| Formula | Symmetry | Case | Functional | Remark | Result | measured |
|---|---|---|---|---|---|---|
| Zr4Ni4LiAg | P4/mbm | - | DFT-PBEsol | - | E_form -0.33 eV/atom | - |
| triclinic Mg2V2O7 | - | +3% (001) biaxial strain | DFT-r2SCAN | - | volume 12.5 Å3/atom | unstrained Mg2V2O7 (P-1): volume = 12.13 Å³/atom (diffraction) |
| Cu2SiSe3 | Cc | +4.5% equibiaxial strain in (100), other strain components zero | DFT-PBEsol | - | strong-absorption onset (α = 10 μm⁻¹) 0.899 eV; R(589 nm) 31.97 %; refractive index at a wavelength of 589 nm 3.155; extinction coefficient k at 589 nm 1.135; refractive index at a wavelength of 193 nm 2.092; extinction coefficient k at 193 nm 2.133 | - |
| Sr3Fe3Si2SbO14 | P321 | spins parallel | r²SCANh | - | max. atomic spin moment ms 3.819 μB | Sr3Fe3Si2SbO14 (P321): ordered moment = 4.31 μB (for Fe, 1.8 K, neutron powder diffraction) |
| UAgSb2 | P4/nmm | - | DFT-PBEsol | - | vt (polycrystal) 1.986 km/s; Debye temperature derived from elastic moduli 231.8 K | - |
| PtAg | Fd-3m | - | r²SCAN+SOC | doubtful | N(E) within ~0.2 eV of EF 0.474 states/eV per atom | - |
| ordered HgSe0.125Te0.875 | Pmm2 | - | DFT-r2SCAN | - | E_form -0.20 eV/atom | - |
| Mg2IrZnO6 | R3 | under +3% shear between [11-20] and [0001] | optB88-vdW | - | N(E) within ~0.2 eV of EF 0.709 states/eV per atom | - |
| hexagonal FeGe | P6/mmm | - | DFT-HSE06 | - | vt (polycrystal) 2.980 km/s; Debye temperature derived from elastic moduli 392.8 K | FeGe (cubic B20, P213): Debye temperature = 390 K (single crystal, calorimetric, low-temperature specific heat) |
| Cu2SnSb | P-6m2 | - | OFR2 | - | E_form -0.02 eV/atom | - |
| LiCa2AlSe4 | I-4 | - | DFT-HSE06 | - | bulk modulus K 34 GPa | - |
| CaAg2Ge2 | I4/mmm | +3% (001) biaxial strain | DFT-r2SCAN | - | strain perpendicular to the (001) plane -2.850 % | - |
| C3H3BrN2Se3 | P21/m | - | rVV10 | - | lowest ω_opt(Γ) (< 0 if imaginary) -28.94 cm^-1 | - |
| HfPd9Ga2 | P4/mmm | - | DFT-PBEsol | - | N(E) within ~0.4 eV of EF 0.604 states/eV per atom; shear modulus (VRH average) 66.82 GPa; Young's modulus (Voigt–Reuss–Hill average) 179.5 GPa; elastic stiffness coefficient c11 247.0 GPa; elastic stiffness coefficient c12 159.6 GPa; elastic stiffness coefficient c13 166.4 GPa | - |
| Ca2Ir2Al | Immm | uniaxial [001] strain of -1.5% | vdW-DF-C09 | - | N(E) within ~0.2 eV of EF 0.408 states/eV per atom | - |
| Cu2ZnGeS4 | Ama2 | -2% (001) biaxial strain | PET-MAD-S 1.6 (machine-learned potential) | - | volume 18.3 Å3/atom | - |
| Sc5BiSe4 | Immm | +1% (001) biaxial strain | SevenNet-0 (machine-learned potential) | - | volume 22.3 Å3/atom | - |
| NpP | P-6m2 | - | r²SCAN-L | - | volume 23.3 Å3/atom | - |
| U2NiZnSn2 | P-6m2 | +3% (0001) biaxial strain | DFT-PBEsol | - | magnetization M 0.89 μ_B/atom | - |
| CaTiN2 | P3m1 | - | DD-r²SCANH | - | calculated electronic band gap 2.60 eV | - |
| Mg2ZrSnO6 | R3 | - | DFT-PBEsol | - | shear modulus (VRH average) 88.08 GPa; Young's modulus (Voigt–Reuss–Hill average) 223.9 GPa; elastic stiffness coefficient c11 291.5 GPa; elastic stiffness coefficient c12 121.4 GPa; elastic stiffness coefficient c13 99.76 GPa | - |
| Li2ZnGeS4 | Ama2 | - | DFT-HSE06 | - | calculated electronic band gap 3.73 eV | Li2ZnGeS4 (α, orthorhombic): band gap = 4.07 eV |
| TlCuSe | P63/mmc | same cell size and shape as KCuSe | DFT-r2SCAN | - | average nearest-neighbor distance 2.735 Å; avg. NN distance at the Tl site (12 neighbors) 3.404 Å | - |
| HfSnTe4 | P-3m1 | at a pressure of 8 GPa | HSE06+D3(BJ) | - | calculated electronic band gap 0.00 eV | - |
| BeCd2Se2Te | P3m1 | - | DFT-PBEsol | - | lowest ω_opt(Γ) (< 0 if imaginary) 32.68 cm^-1 | - |
| Hf3VS8 | R-3m | - | r²SCAN+D3(BJ) | - | spin polarization near the Fermi level 82.64 % | - |
| BaMgAu | P4/nmm | - | DFT-r2SCAN | - | volume 30.6 Å3/atom | - |
| Ce4CuPt3In2 | Amm2 | - | DFT-HSE06 | - | E_form -0.94 eV/atom | - |
| C4H6 | C2/m | -2.25% biaxial strain in the (001) plane, other dimensions held | r²SCAN+D3(BJ) | - | average nearest-neighbor distance 1.115 Å; smallest first-neighbour distance of hydrogen 1.091 Å; longest H–neighbour distance in the first coordination sphere 1.093 Å | - |
| RuPt2NiAl4 | Cmmm | - | PET-OMat-S (machine-learned potential) | without LO-TO splitting | ω_max(Γ) 390 cm^-1 | - |
| ZrNb3CrN5 | Imm2 | - | WC | - | magnetization M 0.16 μ_B/atom | - |
| CaSbS3 | R-3 | - | DFT (LDA) | - | calculated electronic band gap 1.48 eV | - |